When unstrained LaHg (Pm-3m) is measured, the volume is 28.85 Å³/atom (diffraction). At the CHGNet 0.3.0 (machine-learned potential) level, CsCl-type LaHg in Pm-3m (+3% biaxial strain in the (001) plane) shows an atomic volume of 30 Å³/atom.

As measured, WSi2 (I4/mmm) has a volume of 13.48 Å³/atom (diffraction). According to SCAN, tetragonal WSi2 in I4/mmm has an atomic volume of 13 Å³/atom.

According to PBE+D3(BJ), W2TaReS8 in P-6m2 (-2% uniaxial strain along [11-20]) has an atomic volume of 17 Å³/atom.

Measurements on unstrained FeAl2O4 (Fd-3m) find a volume of 9.69 Å³/atom (diffraction). At the MACE-MPA-0 (machine-learned potential) level, FeAl2O4 spinel (+2% uniaxial strain along [110]) shows an atomic volume of 10 Å³/atom.

When PbTiO3 (P4mm) is measured, the volume is 12.66 Å³/atom (90 K, diffraction). At the SCAN level, cubic PbTiO3 in Pm-3m shows an atomic volume of 12 Å³/atom.

According to GGA-PBEsol, W2Mo2Ru3Rh in Pm has an atomic volume of 14 Å³/atom.

According to GGA-PBEsol, KLaHfO4 in P4/nmm has an atomic volume of 15 Å³/atom.

When KCu2VSe4 (Ama2) is measured, the volume is 24.37 Å³/atom (293 K, diffraction). At the GGA-PBE level, KCu2VSe4 in Ama2 shows an atomic volume of 26 Å³/atom.

Experimentally, Cd (P63/mmc) has a volume of 21.59 Å³/atom (diffraction). According to GGA-PBE, hcp Cd in P6_3/mmc has an atomic volume of 23 Å³/atom.

At the SevenNet-0 (machine-learned potential) level, SiC2 in P-3m1 shows an atomic volume of 9 Å³/atom.

At the PBE+D3(BJ) level, VTeSe in P3m1 shows an atomic volume of 21 Å³/atom.

According to GGA-PBEsol, La2MnFeO6 in R-3 (+1% uniaxial strain along [0001]) (remark: not the ground state) has an atomic volume of 12 Å³/atom.

According to GGA-PBEsol, rhombohedral BiAlO3 in R3c (-2.4% uniaxial strain along [0001]) has an atomic volume of 11 Å³/atom.

Experiment gives unstrained Cu2CoSnSe4 (I-42m) a volume of 22.72 Å³/atom (diffraction). According to GGA-PBEsol, Cu2CoSnSe4 in Fmm2 (+3% uniaxial strain along [001]) has an atomic volume of 22 Å³/atom.

In experiments on unstrained AuIn2 (Fm-3m), the volume is 22.91 Å³/atom (diffraction). At the GGA-PBE level, AuIn2 in Fm-3m (-1% biaxial strain in the (001) plane) shows an atomic volume of 25 Å³/atom.

According to GGA-PBEsol, ordered HgS0.5Te0.5 in P-4m2 (-1% biaxial strain in the (001) plane) has an atomic volume of 30 Å³/atom.